Simulation summary

formula, symmetry, functional, mean atomic volume [Å³ per atom], expt.
SrNbO3, #140, MACE-MPA-0 (machine-learned potential), 13, SrNbO3 (Pnma): volume = 13.07 Å³/atom (diffraction)